DFT results

- CoSe2 in C2/m: HISS calculated E$_g$ 0.00 eV [experiment: CoSe2 (Pa-3): band gap 0 eV (a metal, no gap)]
- SrMoS$_3$ in Pm-3m: r²SCAN+SOC volume per atom 21.5 Å³ per atom
- CrNi6Sb in P4/mmm, +1.6% uniaxial strain along [110], other dimensions held: PBEsol+DMFT largest long-lived d-shell local moment in the paramagnetic state 2.643 μ_B, instantaneous d-shell moment (maximum over sites) 3.145 μ_B
- CaCdCu$_4$O$_6$ in P2$_1$/m: SevenNet-l3i5 (machine-learned potential) (remark: without LO-TO splitting) ω$_{max}$(Γ) 558 cm⁻¹